Ca2Mg(PO4)2·2H2O (P-1): theory against experiment

Density
- calculated, DFT (PBEsol): 2.983 g/cm³
- calculated, r²SCAN+rVV10: 3.01 g/cm³
- calculated, DFT (r2SCAN): 2.97 g/cm³
- calculated, hybrid DFT (HSE06): 2.94 g/cm³
- measured: 2.99 g/cm³ (collinsite, single crystal, measured specific gravity, may contain some Fe)
- measured: 2.955 g/cm³ (collinsite, single crystal, calculated from X-ray cell)

Volume
- calculated, MACE-MPA-0 (machine-learned potential): 10.2 Å³/atom
- calculated, r²SCAN+rVV10: 9.59 Å³/atom
- calculated, DFT (PBEsol): 9.682 Å³/atom
- calculated, DFT (r2SCAN): 9.72 Å³/atom
- calculated, hybrid DFT (HSE06): 9.84 Å³/atom
- measured: 9.77 Å³/atom (diffraction)